## wurtzite aluminum nitride in P6<sub>3</sub>mc, No. 186, temperature: 300
DFT (r2SCAN) results
max. principal κ<sub>L</sub> (300 K, BTE, r2SCAN): 349.28 W/mK
directionally averaged lattice thermal conductivity κ<sub>l</sub> at 300 K for a monoisotopic composition (Peierls–Boltzmann equation, r2SCAN): 337.01 W/mK
four-phonon scattering fraction for heat-carrying modes at 300 K from the Boltzmann transport equation with r2SCAN: 2.0 %
mean free path above which phonons carry half of the heat at 300 K (Boltzmann transport, r²SCAN): 272.8 nm
lattice thermal conductivity along the a axis at 300 K from the Boltzmann transport equation with r2SCAN: 349.28 W/mK
phonon thermal conductivity along b at 300 K from r²SCAN Boltzmann transport calculations: 349.28 W/mK
experimental value: thermal conductivity 285 W/(m K) (295 K)

## GaScLa<sub>2</sub>O<sub>6</sub> in P2<sub>1</sub>/c, No. 14, temperature: 300
DFT (r2SCAN) results
max. principal κ<sub>L</sub> (300 K, BTE, r2SCAN): 5.30 W/mK
directionally averaged lattice thermal conductivity κ<sub>l</sub> at 300 K for a monoisotopic composition (Peierls–Boltzmann equation, r2SCAN): 4.71 W/mK
four-phonon scattering fraction for heat-carrying modes at 300 K from the Boltzmann transport equation with r2SCAN: 5.3 %
mean free path above which phonons carry half of the heat at 300 K (Boltzmann transport, r²SCAN): 61.4 nm
lattice thermal conductivity along the a axis at 300 K from the Boltzmann transport equation with r2SCAN: 5.26 W/mK
phonon thermal conductivity along b at 300 K from r²SCAN Boltzmann transport calculations: 4.01 W/mK

## SbAsTe<sub>3</sub> in C2/m, No. 12, temperature: 300
r2SCAN+rVV10 results
max. principal κ<sub>L</sub> (300 K, BTE, r2SCAN): 1.82 W/mK
directionally averaged lattice thermal conductivity κ<sub>l</sub> at 300 K for a monoisotopic composition (Peierls–Boltzmann equation, r2SCAN): 1.17 W/mK
four-phonon scattering fraction for heat-carrying modes at 300 K from the Boltzmann transport equation with r2SCAN: 8.4 %
mean free path above which phonons carry half of the heat at 300 K (Boltzmann transport, r²SCAN): 13.3 nm
lattice thermal conductivity along the a axis at 300 K from the Boltzmann transport equation with r2SCAN: 0.67 W/mK
phonon thermal conductivity along b at 300 K from r²SCAN Boltzmann transport calculations: 1.82 W/mK

## Bi6SeO12 in R-3
DFT (r2SCAN) results
max. principal κ<sub>L</sub> (300 K, BTE, r2SCAN): 2.31 W/mK

## Pd<sub>6</sub>Ti<sub>3</sub>CaSr<sub>2</sub>Sb<sub>6</sub> in Fdd2, No. 43, temperature: 300
DFT (r2SCAN) results
max. principal κ<sub>L</sub> (300 K, BTE, r2SCAN): 1.63 W/mK
directionally averaged lattice thermal conductivity κ<sub>l</sub> at 300 K for a monoisotopic composition (Peierls–Boltzmann equation, r2SCAN): 1.54 W/mK
four-phonon scattering fraction for heat-carrying modes at 300 K from the Boltzmann transport equation with r2SCAN: 8.0 %
mean free path above which phonons carry half of the heat at 300 K (Boltzmann transport, r²SCAN): 33.7 nm
lattice thermal conductivity along the a axis at 300 K from the Boltzmann transport equation with r2SCAN: 1.56 W/mK
phonon thermal conductivity along b at 300 K from r²SCAN Boltzmann transport calculations: 1.41 W/mK

## Sc<sub>3</sub>S<sub>4</sub> in I4/mmm, No. 139, temperature: 300
r2SCAN+rVV10 results
remark: without scattering by electrons; metallic, and in good metals electrons carry most of the heat; the lattice part leaves out scattering by electrons, so may be too high
max. principal κ<sub>L</sub> (300 K, BTE, r2SCAN): 17.52 W/mK
directionally averaged lattice thermal conductivity κ<sub>l</sub> at 300 K for a monoisotopic composition (Peierls–Boltzmann equation, r2SCAN): 16.57 W/mK
lattice thermal conductivity along the a axis at 300 K from the Boltzmann transport equation with r2SCAN: 17.52 W/mK
phonon thermal conductivity along b at 300 K from r²SCAN Boltzmann transport calculations: 17.52 W/mK
lattice contribution to the c-axis thermal conductivity at 300 K from Boltzmann transport theory at the r2SCAN level: 14.26 W/mK

## Mg3ZnO4 in Pm-3m, temperature: 300, grain: 20
DFT (r2SCAN) results
max. principal κ<sub>L</sub> (300 K, BTE, r2SCAN): 23.00 W/mK
directionally averaged lattice thermal conductivity κ<sub>l</sub> at 300 K for a monoisotopic composition (Peierls–Boltzmann equation, r2SCAN): 23.87 W/mK
four-phonon scattering fraction for heat-carrying modes at 300 K from the Boltzmann transport equation with r2SCAN: 8.9 %
mean free path above which phonons carry half of the heat at 300 K (Boltzmann transport, r²SCAN): 146.8 nm
lattice thermal conductivity along the a axis at 300 K from the Boltzmann transport equation with r2SCAN: 23.00 W/mK
phonon thermal conductivity along b at 300 K from r²SCAN Boltzmann transport calculations: 23.00 W/mK

## Cs5SiBiAs2 in P21/m, temperature: 300
DFT (r2SCAN) results
max. principal κ<sub>L</sub> (300 K, BTE, r2SCAN): 0.26 W/mK
directionally averaged lattice thermal conductivity κ<sub>l</sub> at 300 K for a monoisotopic composition (Peierls–Boltzmann equation, r2SCAN): 0.21 W/mK
four-phonon scattering fraction for heat-carrying modes at 300 K from the Boltzmann transport equation with r2SCAN: 21.2 %
mean free path above which phonons carry half of the heat at 300 K (Boltzmann transport, r²SCAN): 2.7 nm
lattice thermal conductivity along the a axis at 300 K from the Boltzmann transport equation with r2SCAN: 0.16 W/mK
phonon thermal conductivity along b at 300 K from r²SCAN Boltzmann transport calculations: 0.26 W/mK

## AlB<sub>2</sub>N<sub>3</sub> in Imm2, No. 44, temperature: 300
DFT (r2SCAN) results
max. principal κ<sub>L</sub> (300 K, BTE, r2SCAN): 165.47 W/mK
directionally averaged lattice thermal conductivity κ<sub>l</sub> at 300 K for a monoisotopic composition (Peierls–Boltzmann equation, r2SCAN): 151.95 W/mK
four-phonon scattering fraction for heat-carrying modes at 300 K from the Boltzmann transport equation with r2SCAN: 1.2 %
mean free path above which phonons carry half of the heat at 300 K (Boltzmann transport, r²SCAN): 129.7 nm
lattice thermal conductivity along the a axis at 300 K from the Boltzmann transport equation with r2SCAN: 165.47 W/mK
phonon thermal conductivity along b at 300 K from r²SCAN Boltzmann transport calculations: 129.80 W/mK

## Ni<sub>2</sub>HfCaSb<sub>2</sub> in I-42d, No. 122, temperature: 300
DFT (r2SCAN) results
max. principal κ<sub>L</sub> (300 K, BTE, r2SCAN): 4.51 W/mK
directionally averaged lattice thermal conductivity κ<sub>l</sub> at 300 K for a monoisotopic composition (Peierls–Boltzmann equation, r2SCAN): 4.54 W/mK
four-phonon scattering fraction for heat-carrying modes at 300 K from the Boltzmann transport equation with r2SCAN: 4.0 %
mean free path above which phonons carry half of the heat at 300 K (Boltzmann transport, r²SCAN): 31.3 nm
lattice thermal conductivity along the a axis at 300 K from the Boltzmann transport equation with r2SCAN: 4.51 W/mK
phonon thermal conductivity along b at 300 K from r²SCAN Boltzmann transport calculations: 4.51 W/mK

## TiGe7O16 in Cmmm
DFT (r2SCAN) results
max. principal κ<sub>L</sub> (300 K, BTE, r2SCAN): 43.92 W/mK

## Be<sub>2</sub>LiBO<sub>4</sub> in Pmn2<sub>1</sub>, No. 31, temperature: 300
DFT (r2SCAN) results
max. principal κ<sub>L</sub> (300 K, BTE, r2SCAN): 76.26 W/mK
directionally averaged lattice thermal conductivity κ<sub>l</sub> at 300 K for a monoisotopic composition (Peierls–Boltzmann equation, r2SCAN): 70.23 W/mK
four-phonon scattering fraction for heat-carrying modes at 300 K from the Boltzmann transport equation with r2SCAN: 2.8 %
mean free path above which phonons carry half of the heat at 300 K (Boltzmann transport, r²SCAN): 119.5 nm
lattice thermal conductivity along the a axis at 300 K from the Boltzmann transport equation with r2SCAN: 64.78 W/mK
phonon thermal conductivity along b at 300 K from r²SCAN Boltzmann transport calculations: 62.54 W/mK

## half-Heusler TiNiGe in F-43m, temperature: 300, grain: 20
r2SCAN+rVV10 results
max. principal κ<sub>L</sub> (300 K, BTE, r2SCAN): 26.82 W/mK
directionally averaged lattice thermal conductivity κ<sub>l</sub> at 300 K for a monoisotopic composition (Peierls–Boltzmann equation, r2SCAN): 30.93 W/mK
four-phonon scattering fraction for heat-carrying modes at 300 K from the Boltzmann transport equation with r2SCAN: 3.6 %
mean free path above which phonons carry half of the heat at 300 K (Boltzmann transport, r²SCAN): 50.6 nm
lattice thermal conductivity along the a axis at 300 K from the Boltzmann transport equation with r2SCAN: 26.82 W/mK
phonon thermal conductivity along b at 300 K from r²SCAN Boltzmann transport calculations: 26.82 W/mK

## FeWSi in F-43m, No. 216, temperature: 300
r2SCAN+rVV10 results
max. principal κ<sub>L</sub> (300 K, BTE, r2SCAN): 40.68 W/mK
directionally averaged lattice thermal conductivity κ<sub>l</sub> at 300 K for a monoisotopic composition (Peierls–Boltzmann equation, r2SCAN): 41.90 W/mK
four-phonon scattering fraction for heat-carrying modes at 300 K from the Boltzmann transport equation with r2SCAN: 1.5 %
mean free path above which phonons carry half of the heat at 300 K (Boltzmann transport, r²SCAN): 163.3 nm
lattice thermal conductivity along the a axis at 300 K from the Boltzmann transport equation with r2SCAN: 40.68 W/mK
phonon thermal conductivity along b at 300 K from r²SCAN Boltzmann transport calculations: 40.68 W/mK

## Pb<sub>3</sub>Ca<sub>2</sub>O<sub>8</sub> in C2/m, No. 12, temperature: 300
DFT (r2SCAN) results
max. principal κ<sub>L</sub> (300 K, BTE, r2SCAN): 9.76 W/mK
directionally averaged lattice thermal conductivity κ<sub>l</sub> at 300 K for a monoisotopic composition (Peierls–Boltzmann equation, r2SCAN): 5.34 W/mK
four-phonon scattering fraction for heat-carrying modes at 300 K from the Boltzmann transport equation with r2SCAN: 6.0 %
mean free path above which phonons carry half of the heat at 300 K (Boltzmann transport, r²SCAN): 18.5 nm
lattice thermal conductivity along the a axis at 300 K from the Boltzmann transport equation with r2SCAN: 3.69 W/mK
phonon thermal conductivity along b at 300 K from r²SCAN Boltzmann transport calculations: 9.76 W/mK

## lutetium oxyselenide (Lu<sub>2</sub>O<sub>2</sub>Se) in P-3m1, No. 164, temperature: 300
r2SCAN+rVV10 results
max. principal κ<sub>L</sub> (300 K, BTE, r2SCAN): 18.37 W/mK
directionally averaged lattice thermal conductivity κ<sub>l</sub> at 300 K for a monoisotopic composition (Peierls–Boltzmann equation, r2SCAN): 16.42 W/mK
four-phonon scattering fraction for heat-carrying modes at 300 K from the Boltzmann transport equation with r2SCAN: 5.9 %
mean free path above which phonons carry half of the heat at 300 K (Boltzmann transport, r²SCAN): 42.6 nm
lattice thermal conductivity along the a axis at 300 K from the Boltzmann transport equation with r2SCAN: 18.37 W/mK
phonon thermal conductivity along b at 300 K from r²SCAN Boltzmann transport calculations: 18.37 W/mK

## BiPb<sub>2</sub>TlCs<sub>4</sub>O<sub>6</sub> in P2<sub>1</sub>, No. 4, temperature: 300
DFT (r2SCAN) results
max. principal κ<sub>L</sub> (300 K, BTE, r2SCAN): 0.66 W/mK
directionally averaged lattice thermal conductivity κ<sub>l</sub> at 300 K for a monoisotopic composition (Peierls–Boltzmann equation, r2SCAN): 0.59 W/mK
four-phonon scattering fraction for heat-carrying modes at 300 K from the Boltzmann transport equation with r2SCAN: 16.3 %
mean free path above which phonons carry half of the heat at 300 K (Boltzmann transport, r²SCAN): 20.0 nm
lattice thermal conductivity along the a axis at 300 K from the Boltzmann transport equation with r2SCAN: 0.59 W/mK
phonon thermal conductivity along b at 300 K from r²SCAN Boltzmann transport calculations: 0.66 W/mK

## AlRbSi<sub>7</sub>P<sub>2</sub> in P2<sub>1</sub>/m, No. 11, temperature: 300
DFT (r2SCAN) results
max. principal κ<sub>L</sub> (300 K, BTE, r2SCAN): 17.26 W/mK
directionally averaged lattice thermal conductivity κ<sub>l</sub> at 300 K for a monoisotopic composition (Peierls–Boltzmann equation, r2SCAN): 11.76 W/mK
four-phonon scattering fraction for heat-carrying modes at 300 K from the Boltzmann transport equation with r2SCAN: 6.7 %
mean free path above which phonons carry half of the heat at 300 K (Boltzmann transport, r²SCAN): 26.1 nm
lattice thermal conductivity along the a axis at 300 K from the Boltzmann transport equation with r2SCAN: 14.45 W/mK
phonon thermal conductivity along b at 300 K from r²SCAN Boltzmann transport calculations: 17.26 W/mK

## BeSiO3 in Ibam, temperature: 300
DFT (r2SCAN) results
max. principal κ<sub>L</sub> (300 K, BTE, r2SCAN): 38.20 W/mK
directionally averaged lattice thermal conductivity κ<sub>l</sub> at 300 K for a monoisotopic composition (Peierls–Boltzmann equation, r2SCAN): 31.53 W/mK
four-phonon scattering fraction for heat-carrying modes at 300 K from the Boltzmann transport equation with r2SCAN: 8.6 %
mean free path above which phonons carry half of the heat at 300 K (Boltzmann transport, r²SCAN): 96.5 nm
lattice thermal conductivity along the a axis at 300 K from the Boltzmann transport equation with r2SCAN: 38.20 W/mK
phonon thermal conductivity along b at 300 K from r²SCAN Boltzmann transport calculations: 25.88 W/mK

## In<sub>3</sub>TlCd<sub>7</sub>Rb<sub>3</sub>Sb<sub>13</sub> in Cm, No. 8, temperature: 300
r2SCAN+rVV10 results
max. principal κ<sub>L</sub> (300 K, BTE, r2SCAN): 0.36 W/mK
directionally averaged lattice thermal conductivity κ<sub>l</sub> at 300 K for a monoisotopic composition (Peierls–Boltzmann equation, r2SCAN): 0.35 W/mK
four-phonon scattering fraction for heat-carrying modes at 300 K from the Boltzmann transport equation with r2SCAN: 15.4 %
mean free path above which phonons carry half of the heat at 300 K (Boltzmann transport, r²SCAN): 5.0 nm
lattice thermal conductivity along the a axis at 300 K from the Boltzmann transport equation with r2SCAN: 0.33 W/mK
phonon thermal conductivity along b at 300 K from r²SCAN Boltzmann transport calculations: 0.36 W/mK

## magnesium nitride (Mg<sub>3</sub>N<sub>2</sub>) in P6<sub>3</sub>/mmc, No. 194, temperature: 300
DFT (r2SCAN) results
max. principal κ<sub>L</sub> (300 K, BTE, r2SCAN): 15.01 W/mK
directionally averaged lattice thermal conductivity κ<sub>l</sub> at 300 K for a monoisotopic composition (Peierls–Boltzmann equation, r2SCAN): 11.96 W/mK
four-phonon scattering fraction for heat-carrying modes at 300 K from the Boltzmann transport equation with r2SCAN: 4.3 %
mean free path above which phonons carry half of the heat at 300 K (Boltzmann transport, r²SCAN): 19.1 nm
lattice thermal conductivity along the a axis at 300 K from the Boltzmann transport equation with r2SCAN: 10.09 W/mK
phonon thermal conductivity along b at 300 K from r²SCAN Boltzmann transport calculations: 10.09 W/mK

## GaMg<sub>2</sub>SbN<sub>4</sub> in I-4, No. 82, temperature: 300
DFT (r2SCAN) results
max. principal κ<sub>L</sub> (300 K, BTE, r2SCAN): 58.91 W/mK
directionally averaged lattice thermal conductivity κ<sub>l</sub> at 300 K for a monoisotopic composition (Peierls–Boltzmann equation, r2SCAN): 57.35 W/mK
four-phonon scattering fraction for heat-carrying modes at 300 K from the Boltzmann transport equation with r2SCAN: 2.2 %
mean free path above which phonons carry half of the heat at 300 K (Boltzmann transport, r²SCAN): 287.4 nm
lattice thermal conductivity along the a axis at 300 K from the Boltzmann transport equation with r2SCAN: 53.36 W/mK
phonon thermal conductivity along b at 300 K from r²SCAN Boltzmann transport calculations: 53.36 W/mK

## BS in C2/m
r2SCAN+rVV10 results
max. principal κ<sub>L</sub> (300 K, BTE, r2SCAN): 204.04 W/mK

## Ca2MgSiTe in P4/nmm, temperature: 300
DFT (r2SCAN) results
max. principal κ<sub>L</sub> (300 K, BTE, r2SCAN): 4.42 W/mK
directionally averaged lattice thermal conductivity κ<sub>l</sub> at 300 K for a monoisotopic composition (Peierls–Boltzmann equation, r2SCAN): 3.69 W/mK
four-phonon scattering fraction for heat-carrying modes at 300 K from the Boltzmann transport equation with r2SCAN: 9.5 %
mean free path above which phonons carry half of the heat at 300 K (Boltzmann transport, r²SCAN): 18.5 nm
lattice thermal conductivity along the a axis at 300 K from the Boltzmann transport equation with r2SCAN: 4.42 W/mK
phonon thermal conductivity along b at 300 K from r²SCAN Boltzmann transport calculations: 4.42 W/mK

## GaRbSi7Te12 in P1, temperature: 300
DFT (r2SCAN) results
max. principal κ<sub>L</sub> (300 K, BTE, r2SCAN): 0.27 W/mK
directionally averaged lattice thermal conductivity κ<sub>l</sub> at 300 K for a monoisotopic composition (Peierls–Boltzmann equation, r2SCAN): 0.24 W/mK
four-phonon scattering fraction for heat-carrying modes at 300 K from the Boltzmann transport equation with r2SCAN: 28.6 %
mean free path above which phonons carry half of the heat at 300 K (Boltzmann transport, r²SCAN): 13.4 nm
lattice thermal conductivity along the a axis at 300 K from the Boltzmann transport equation with r2SCAN: 0.22 W/mK
phonon thermal conductivity along b at 300 K from r²SCAN Boltzmann transport calculations: 0.24 W/mK

## LuVRh2SbAs in P-4m2, temperature: 300
DFT (r2SCAN) results
max. principal κ<sub>L</sub> (300 K, BTE, r2SCAN): 9.57 W/mK
directionally averaged lattice thermal conductivity κ<sub>l</sub> at 300 K for a monoisotopic composition (Peierls–Boltzmann equation, r2SCAN): 9.17 W/mK
four-phonon scattering fraction for heat-carrying modes at 300 K from the Boltzmann transport equation with r2SCAN: 3.5 %
mean free path above which phonons carry half of the heat at 300 K (Boltzmann transport, r²SCAN): 49.5 nm
lattice thermal conductivity along the a axis at 300 K from the Boltzmann transport equation with r2SCAN: 9.57 W/mK
phonon thermal conductivity along b at 300 K from r²SCAN Boltzmann transport calculations: 9.57 W/mK

## GaBiO<sub>3</sub> in R3c, No. 161, temperature: 300
DFT (r2SCAN) results
max. principal κ<sub>L</sub> (300 K, BTE, r2SCAN): 4.62 W/mK
directionally averaged lattice thermal conductivity κ<sub>l</sub> at 300 K for a monoisotopic composition (Peierls–Boltzmann equation, r2SCAN): 4.23 W/mK
four-phonon scattering fraction for heat-carrying modes at 300 K from the Boltzmann transport equation with r2SCAN: 12.1 %
mean free path above which phonons carry half of the heat at 300 K (Boltzmann transport, r²SCAN): 48.3 nm
lattice thermal conductivity along the a axis at 300 K from the Boltzmann transport equation with r2SCAN: 4.03 W/mK
phonon thermal conductivity along b at 300 K from r²SCAN Boltzmann transport calculations: 4.03 W/mK

## zincblende cadmium telluride in F-43m, No. 216, temperature: 300
r2SCAN+rVV10 results
max. principal κ<sub>L</sub> (300 K, BTE, r2SCAN): 5.49 W/mK
directionally averaged lattice thermal conductivity κ<sub>l</sub> at 300 K for a monoisotopic composition (Peierls–Boltzmann equation, r2SCAN): 5.62 W/mK
four-phonon scattering fraction for heat-carrying modes at 300 K from the Boltzmann transport equation with r2SCAN: 36.1 %
mean free path above which phonons carry half of the heat at 300 K (Boltzmann transport, r²SCAN): 154.8 nm
lattice thermal conductivity along the a axis at 300 K from the Boltzmann transport equation with r2SCAN: 5.49 W/mK
phonon thermal conductivity along b at 300 K from r²SCAN Boltzmann transport calculations: 5.49 W/mK
experimental value: thermal conductivity 0.06 W/(cm K) (298 K, approximate value)

## NaTlGa2Te3 in C2/m, temperature: 300
r2SCAN+rVV10 results
max. principal κ<sub>L</sub> (300 K, BTE, r2SCAN): 0.80 W/mK
directionally averaged lattice thermal conductivity κ<sub>l</sub> at 300 K for a monoisotopic composition (Peierls–Boltzmann equation, r2SCAN): 0.64 W/mK
four-phonon scattering fraction for heat-carrying modes at 300 K from the Boltzmann transport equation with r2SCAN: 16.8 %
mean free path above which phonons carry half of the heat at 300 K (Boltzmann transport, r²SCAN): 9.1 nm
lattice thermal conductivity along the a axis at 300 K from the Boltzmann transport equation with r2SCAN: 0.67 W/mK
phonon thermal conductivity along b at 300 K from r²SCAN Boltzmann transport calculations: 0.57 W/mK

## MnGe<sub>3</sub>O<sub>8</sub> in Cmmm, No. 65, temperature: 300
DFT (r2SCAN) results
remark: without scattering by spins
max. principal κ<sub>L</sub> (300 K, BTE, r2SCAN): 52.02 W/mK
directionally averaged lattice thermal conductivity κ<sub>l</sub> at 300 K for a monoisotopic composition (Peierls–Boltzmann equation, r2SCAN): 41.97 W/mK
lattice thermal conductivity along the a axis at 300 K from the Boltzmann transport equation with r2SCAN: 36.23 W/mK
phonon thermal conductivity along b at 300 K from r²SCAN Boltzmann transport calculations: 32.40 W/mK
lattice contribution to the c-axis thermal conductivity at 300 K from Boltzmann transport theory at the r2SCAN level: 52.02 W/mK

## LaSiP3 in Pna21, temperature: 300
DFT (r2SCAN) results
max. principal κ<sub>L</sub> (300 K, BTE, r2SCAN): 8.37 W/mK
directionally averaged lattice thermal conductivity κ<sub>l</sub> at 300 K for a monoisotopic composition (Peierls–Boltzmann equation, r2SCAN): 5.59 W/mK
four-phonon scattering fraction for heat-carrying modes at 300 K from the Boltzmann transport equation with r2SCAN: 4.2 %
mean free path above which phonons carry half of the heat at 300 K (Boltzmann transport, r²SCAN): 55.9 nm
lattice thermal conductivity along the a axis at 300 K from the Boltzmann transport equation with r2SCAN: 5.25 W/mK
phonon thermal conductivity along b at 300 K from r²SCAN Boltzmann transport calculations: 2.85 W/mK

## Zr<sub>2</sub>MgO<sub>5</sub> in Cmcm, No. 63
DFT (r2SCAN) results
max. principal κ<sub>L</sub> (300 K, BTE, r2SCAN): 10.37 W/mK